CoPd2 (C2/m), no spin by r2SCAN meta-GGA -> average volume per atom 13.4 Å³/atom
MgZnNa4Si2Se8 (Amm2), 2 GPa by MACE-MPA-0 (machine-learned potential) -> average volume per atom 26.2 Å³/atom
Na2Nb2Se3Te (P3m1) by r2SCAN meta-GGA -> average volume per atom 21.6 Å³/atom
Cu3ZnAl2 (Imma), biaxially strained by -3.6% in the (001) plane by DFT (PBEsol) -> average volume per atom 12.2 Å³/atom
L12 TiPt3 (Pm-3m) by LAK -> average volume per atom 15.6 Å³/atom [experimental value: volume = 14.80 Å³/atom (diffraction)]
C28H24N2O4S4 (P-1), 1.5 GPa by HSE06+D3(BJ) (remark: doubtful: the cell isn't fully relaxed) -> average volume per atom 9.3 Å³/atom [experimental value: C28H24N2O4S4 (P-1) at ambient pressure: volume = 10.78 Å³/atom (296 K, diffraction)]
Y5TiZn6 (Immm) by PET-MAD-S 1.6 (machine-learned potential) -> average volume per atom 21.3 Å³/atom
corundum-type In2O3 (R-3c) by HSE06 hybrid DFT -> average volume per atom 12.7 Å³/atom [experimental value: volume = 12.61 Å³/atom (diffraction)]
SrCaPb2Te4 (Cmmm) by DFT (PBEsol) -> average volume per atom 33.5 Å³/atom
NbTa2VC3 (R3m) by PET-OMat-S (machine-learned potential) -> average volume per atom 11.9 Å³/atom
NbCo4Ga3 (I4/mmm) by PET-OMat-S (machine-learned potential) -> average volume per atom 12.7 Å³/atom
Y2ScGaN4 (C2) by HSE06 hybrid DFT -> average volume per atom 12.7 Å³/atom
MgPt4PdSb (P4/mmm) by PET-MAD-S 1.6 (machine-learned potential) -> average volume per atom 17.0 Å³/atom
C20H8S2 (P21/c), at 4.5 GPa by HSE06+D3(BJ) -> average volume per atom 8.8 Å³/atom [experimental value: C20H8S2 (P21/c) at ambient pressure: volume = 10.75 Å³/atom (173 K, diffraction)]
CdTe (P-3m1) by DFT-LDA -> average volume per atom 30.0 Å³/atom [experimental value: CdTe (F-43m): volume = 34.01 Å³/atom (diffraction)]
C18H4Cl4N4S4 (P-1), at 2 GPa by HSE06+D3 -> average volume per atom 12.6 Å³/atom [experimental value: C18H4Cl4N4S4 (P-1) at ambient pressure: volume = 13.47 Å³/atom (93 K, diffraction)]
Ca2TaO4 (I4/mmm) by MACE-MPA-0 (machine-learned potential) -> average volume per atom 13.8 Å³/atom
Au2Al2SeTe3 (C2) by SG4 -> average volume per atom 27.8 Å³/atom
HfTaCoSi2 (I-4m2) by MACE-MPA-0 (machine-learned potential) -> average volume per atom 15.4 Å³/atom
Tl2VCl5Br (I4mm) by DFT (PBEsol) -> average volume per atom 25.0 Å³/atom
Sn5Si10C (P3m1) by DFT (PBEsol) -> average volume per atom 22.5 Å³/atom
K3AsS4 (I-43m) by HSE06 hybrid DFT -> average volume per atom 28.9 Å³/atom
PdRuSi2 (P4mm) by MACE-MPA-0 (machine-learned potential) -> average volume per atom 13.7 Å³/atom
Sc6SeTe8 (P3m1), biaxially strained by +2% in the (0001) plane by rev-vdW-DF2 -> average volume per atom 29.7 Å³/atom
HfNb2Ta6C6 (Immm) by DFT (PBEsol) -> average volume per atom 13.0 Å³/atom
NiPt (Amm2) by DFT (PBEsol) -> average volume per atom 13.0 Å³/atom
MnFePtNi (Pmmm), 3 GPa by PET-OMat-S (machine-learned potential) -> average volume per atom 11.8 Å³/atom
In6GaP2Sb5 (R3m) by MACE-MPA-0 (machine-learned potential) -> average volume per atom 32.4 Å³/atom
YHfPt6 (Amm2) by DFT (PBEsol) -> average volume per atom 16.2 Å³/atom
SnSbSe2 (P2_1/m) by SevenNet-l3i5 (machine-learned potential) -> average volume per atom 28.9 Å³/atom
Al6Pd5Ni (Immm) by r2SCAN meta-GGA -> average volume per atom 13.8 Å³/atom
osmium tetrachloride (Cmmm), biaxially strained by +1% in the (001) plane by BEEF-vdW -> average volume per atom 27.1 Å³/atom